Computed values

* BSeS (P-1): r2SCAN+D3(BJ) mh* (harmonic average over directions) 0.815 m0, modulus of rigidity (Hill average) 10.10 GPa, modulus of elasticity (Hill average) 24.71 GPa, Hill-averaged Poisson ratio 0.223
* ordered In0.5Ga0.5P0.5Sb0.5 (No. 156): DFT (r2SCAN) calculated bandgap energy 0.28 eV
* MoP2 (No. 12): MACE-MPA-0 (machine-learned potential) wavenumber of the lowest-lying optical phonon at the Brillouin zone centre (negative if imaginary) 143.3 cm⁻¹
* Pb2SnMg2Se5 (I4mm): DFT (r2SCAN) ΔHf -0.86 eV atom⁻¹
* Al3SbO7 (R3m), on the lattice of Al3PO7: DD-r2SCANH calculated bandgap energy 4.68 eV
* SiO2 (No. 182), -2.4% [11-20] uniaxial strain: hybrid DFT (HSE06) (remark: doubtful: the cells may differ in a second way, such as a distortion that only some of them made, so their differences needn't come from the stated change) mh* (harmonic average over directions) 1.862 m0, strain energy per atom 1.438 meV atom⁻¹, longitudinal stress in uniaxial tension (+) or compression (−) -1.107 GPa
* C2H6Hg (P21/c), at 1 GPa: rev-vdW-DF2 calculated bandgap energy 3.88 eV
* Cu2Se3 (No. 71): MACE-MPA-0 (machine-learned potential) modulus of rigidity (Hill average) 20.15 GPa, modulus of elasticity (Hill average) 54.37 GPa, Hill-averaged Poisson ratio 0.349, polycrystalline longitudinal sound velocity 3.790 km s⁻¹, polycrystalline transverse sound velocity 1.823 km s⁻¹, elastic-constant Debye temperature TD 225.0 K
* GdVO4 (I41/amd), -1.5% biaxial strain in the (100) plane: DFT (PBEsol) calculated bandgap energy 2.91 eV
* Al4W2NbTa2 (No. 12): PET-OMAD-S (machine-learned potential) ΔHf -0.12 eV atom⁻¹
* AgGdOSe (No. 129), ε_biax = +4.5% in the (001) plane: DFT (PBEsol) total magnetic moment per atom 1.75 μB per atom
* Ga4RhIr (No. 123): DFT (PBEsol) ΔHf -0.40 eV atom⁻¹
* VCoSi (Pnma): DFT (r2SCAN) atomic volume 11.8 Å^3/atom [observed: volume = 12.23 Å³/atom (293 K, diffraction)]
* MnPtS2 (R-3m), spins alternating (0001) planes: DFT (PBEsol) atomic volume 14.9 Å^3/atom
* ordered Cd0.2Mg0.8Se0.6Te0.4 (No. 8): AM05 atomic volume 29.7 Å^3/atom
* CeSi2 (No. 141): hybrid DFT (HSE06) calculated bandgap energy 0.00 eV [observed: band gap = 0 eV (a metal, no gap)]
* SnF3Br (No. 59): HSE06+D3(BJ) calculated minimum vertical band gap 3.505 eV
* Sb4S3Se2Te (P3m1), -1.5% uniaxial strain along [1-100]: BEEF-vdW strain energy per atom 1.263 meV atom⁻¹, longitudinal stress in uniaxial tension (+) or compression (−) -0.928 GPa
* HgBr2 (No. 36), pressurized to 1.5 GPa: rev-vdW-DF2 (remark: without LO-TO splitting) highest-frequency Γ mode without LO–TO splitting 215 cm⁻¹
* Lu2C2N4O (No. 15), using the La2C2N4O cell parameters: DFT (r2SCAN) mh* (harmonic average over directions) 1.451 m0
* CrCuRb2Cl6 (No. 164), up-up-down magnetic order: DFT (LDA) calculated bandgap energy 0.76 eV
* ordered GeS0.2Te0.8 (No. 166): MACE-MPA-0 (machine-learned potential) (remark: without LO-TO splitting) highest-frequency Γ mode without LO–TO splitting 189 cm⁻¹
* AlNi2Pd (No. 123): DFT (r2SCAN) polycrystalline longitudinal sound velocity 6.031 km s⁻¹, polycrystalline transverse sound velocity 3.206 km s⁻¹, elastic-constant Debye temperature TD 463.1 K
* CH3BrClF (No. 62): r2SCAN+rVV10 (remark: doubtful) CBM effective mass 2.30 m0
* GaOsO4 (No. 14): MACE-MPA-0 (machine-learned potential) modulus of rigidity (Hill average) 75.15 GPa, modulus of elasticity (Hill average) 196.9 GPa, Hill-averaged Poisson ratio 0.310, polycrystalline longitudinal sound velocity 5.719 km s⁻¹, polycrystalline transverse sound velocity 3.002 km s⁻¹, elastic-constant Debye temperature TD 452.9 K
* Nb2CuSb3 (No. 115): hybrid DFT (HSE06) C33 253.5 GPa, C44 89.24 GPa, Hill-averaged Poisson ratio 0.244, polycrystalline longitudinal sound velocity 5.295 km s⁻¹, polycrystalline transverse sound velocity 3.080 km s⁻¹, elastic-constant Debye temperature TD 377.7 K
* Al2CoIr (No. 123), using the IrCoGa2 cell parameters: rSCAN total magnetic moment per atom 0.11 μB per atom
* C2H8Cl2N4Te2Zn (No. 2): optB88-vdW (remark: doubtful: it includes the strain energy of another functional's geometry) ΔHf -0.31 eV atom⁻¹
* C4H16Cl6N2Pt (No. 71): HSE06+D3(BJ) (remark: doubtful) CBM effective mass 1.50 m0
* SrMnAl6 (P4/mmm): SCAN+rVV10 total magnetic moment per atom 0.37 μB per atom
* ZrAuIn (P-43m): DFT (PBEsol) calculated bandgap energy 0.00 eV
* Ru3In2B2 (Cmmm): optB88-vdW atomic volume 13.6 Å^3/atom